Simulation summary

1. Fe5Ir (space group Cmmm): DFT-r2SCAN states at the Fermi level 0.55 per eV per atom
2. YSc4Ir5 (space group P4/mmm): DFT-r2SCAN shear modulus 68.7 GPa, Young's modulus 182 GPa, Poisson ratio 0.32, density 11.9 g/cm³, hydrostatic bulk modulus 171 GPa, universal anisotropy index 0.38
3. monoclinic Cd2Fe3O8 (space group C2, #5): r2SCAN+U magnetic moment 0.15 μB/atom
4. Li4Y3AsS8 (space group R-3m): r2SCAN shifted to the HSE06 gap onset of direct absorption at 1 per μm 3.15 eV, calculated onset above band gap 0.52 eV, onset of direct absorption at 10 per μm 3.21 eV, direct absorption at 589 nm 0.00 per μm, efficiency of an ideal solar cell 0.5 μm thick by direct absorption 2.5 %
5. trigonal KCr(SO4)2 (anhydrous chrome alum) (space group P-3, #147): r2SCAN+U mean Bader basin volume (K) 20.3 Å³, mean Bader basin volume (Cr) 7.6 Å³, mean Bader basin volume (S) 3.5 Å³, mean Bader basin volume (O) 15.1 Å³
6. SrPtP (space group P213): DFT-r2SCAN wavelength (dip in reflectance) 630 nm, reflectance (dip in reflectance) 34 %
7. monoclinic TlBa6Te2I3 (space group C2/m, #12): r2SCAN+rVV10 plasma frequency 0.77 eV, rms Fermi velocity 1.80 ×10⁵ m/s, resistivity times mean free path 183 ×10⁻¹⁶ Ω m², lowest plasma frequency 0.70 eV, highest plasma frequency 0.81 eV, resistivity times mean free path along best axis 159 ×10⁻¹⁶ Ω m²
8. orthorhombic ZrNb (space group Pmmn, #59): DFT-r2SCAN shear modulus 31.7 GPa, Young's modulus 87.1 GPa, Poisson ratio 0.38, density 7.41 g/cm³, hydrostatic bulk modulus 117 GPa, universal anisotropy index 0.87
9. KCu6P2 (space group P4/mmm): DFT-r2SCAN plasma frequency 4.61 eV, rms Fermi velocity 6.22 ×10⁵ m/s, resistivity times mean free path 15.7 ×10⁻¹⁶ Ω m², lowest plasma frequency 1.27 eV, highest plasma frequency 5.58 eV, resistivity times mean free path along best axis 10.8 ×10⁻¹⁶ Ω m²
10. monoclinic BaCoS2 (space group P2_1/m, #11): DFT-r2SCAN largest spin moment within a sphere 2.22 μB [measured: BaCoS2 (P4/nmm): ordered moment = 3 μB (for Co, roughly, by neutron diffraction, on a powder)]
11. Pd4PtSn (space group Cmmm): DFT-r2SCAN states at the Fermi level 0.57 per eV per atom
12. trigonal NaSnSbTe3 (space group P3m1, #156): r2SCAN+SOC r2SCAN gap with the coupling 0.35 eV